DFT results

Calculations on CuAg (R-3m, rhombohedral) (uniaxial strain ∥ [0001]: -1.5%) with r2SCAN meta-GGA yield an average volume per atom of 14 Å^3/atom. With mBEEF, we obtain for Bi2Ag3Na3 (R-3m, rhombohedral) an average volume per atom of 26 Å^3/atom. With AM05, we obtain for Cd6S2SeTe3 (Cm, monoclinic) (-2% equibiaxial strain in (001)) an average volume per atom of 30 Å^3/atom. Calculations on antiperovskite Co4N (uniaxial strain ∥ [001]: -2%) with SevenNet-l3i5 (machine-learned potential) yield an average volume per atom of 10 Å^3/atom. Calculations on AuAlB4 (P6/mmm, hexagonal) (P = 9 GPa) with GGA-PBEsol yield an average volume per atom of 9 Å^3/atom. With rigid-ion Morse (force field), we obtain for tetragonal TiBaO3 (P4mm, tetragonal) (remark: doubtful) an average volume per atom of 13 Å^3/atom. As measured, it has a volume of 12.86 Å³/atom (diffraction). With r2SCAN meta-GGA, we obtain for GaAl5N5As (P1, triclinic) (-1.2% equibiaxial strain in (001)) an average volume per atom of 12 Å^3/atom. With GGA-PBEsol, we obtain for Sn4PbS5 (I4, tetragonal) an average volume per atom of 24 Å^3/atom. Calculations on ThNa2Sb2 (P-3m1, trigonal) with SOGGA11 yield an average volume per atom of 33 Å^3/atom. Calculations on NbTi2S2Se4 (P3m1) with r²SCAN+D3(BJ) yield an average volume per atom of 22 Å^3/atom. With HSE06+D3, we obtain for ZrP2O6H2 (P-3m1, trigonal) (-1.6% equibiaxial strain in (0001)) an average volume per atom of 13 Å^3/atom. Measurements on unstrained ZrP2O6H2 (P-3m1) find a volume of 12.89 Å³/atom (diffraction). Calculations on MoTiTa2Si4 (Pmm2, orthorhombic) with r²SCAN+SOC yield an average volume per atom of 15 Å^3/atom. With r2SCAN meta-GGA, we obtain for ordered Mg0.25Hg0.25Zn0.5Te (Amm2, orthorhombic) (+1% equibiaxial strain in (010)) an average volume per atom of 32 Å^3/atom. With HSE06 hybrid DFT, we obtain for Al3Ga4As7 (R3, rhombohedral) (P = 6 GPa) an average volume per atom of 21 Å^3/atom. With r2SCAN meta-GGA, we obtain for ordered Ga0.25Al0.75Sb0.25As0.75 (P3m1, trigonal) an average volume per atom of 24 Å^3/atom. Calculations on NiMn3 (Pm-3n, cubic) with MEAM (force field) yield an average volume per atom of 12 Å^3/atom.